DFT results

Compound; Space group; System; Functional; Remark; Result; experimental value
TaNbN2; C2; -; RPBE; doubtful: it includes the strain energy of another functional's geometry; ΔHf -1.00 eV/atom; -
HfZrO4; I41/a; +1.5% uniaxial strain along [001], other dimensions held; r2SCAN meta-GGA; -; "hole eff. mass (directional harmonic avg.) 1.309 m₀; strain energy 2.069 meV atom⁻¹; σ (uniaxial, tension positive) 4.317 GPa"; -
W7Co intermetallic; Im-3m; -; DFT (PBEsol); -; net magnetic moment μ 0.18 μB per atom; -
Ag12Sn3Sb (silver tin antimonide); Pmm2; -; LAK; -; density of states within about 0.4 eV of the Fermi energy 0.234 states/eV per atom; -
CdCl2-type Cl2Ni; R-3m; -; rVV10; -; "calculated density 3.574 g/cm3; mean distance to the closest neighbouring atom 2.419 Å; a 3.503 Å; c-axis lattice parameter 17.00 Å; avg. NN distance at the Ni site (6 neighbors) 2.419 Å"; density 3.55 g/cm³ (hexagonal, 298 K), a = 3.48 Å
BiCaFeO6Pb; F-43m; -; MACE-MPA-0 (machine-learned potential); without LO-TO splitting; top zone-centre optical mode 643 cm-1; -
Ta4WC5 (tantalum tungsten carbide); I4/m; +1.5% uniaxial strain parallel to [001]; DFT (PBE); doubtful; strain energy 3.727 meV atom⁻¹; -
Co2PtPd2Ni3 intermetallic; Pmm2; +1.5% [001]/[100] shear strain; DFT (PBEsol); -; "density of states within about 0.2 eV of the Fermi energy 1.441 states/eV per atom; spin polarisation in the vicinity of the Fermi level -73.72 %; largest single-site spin moment (m_max) 1.870 μ_B; strain energy 1.096 meV atom⁻¹; τ 1.922 GPa"; -
MgZn4O5; R3m; -2.25% biaxial strain in the (0001) plane; DFT (PBE); -; "strain energy 10.43 meV atom⁻¹; average in-plane normal stress (+ tensile, − compressive) -5.450 GPa"; -
FeAsCl; Pmn21; at 7.5 GPa; r2SCAN meta-GGA; -; calculated E_gap 0.76 eV; -
AsGaInN; R3m; (0001) biaxial strain, ε = +2.4%; DFT (PBE); -; "density of states within about 0.2 eV of the Fermi energy 0.252 states/eV per atom; strain energy 5.560 meV atom⁻¹; average in-plane normal stress (+ tensile, − compressive) 2.042 GPa"; -
La2Au4GaSb (lanthanum gold gallium antimonide); R-3m; (10-10) biaxial strain, ε = +2.4%; DFT (PBEsol); -; calculated E_gap 0.00 eV; -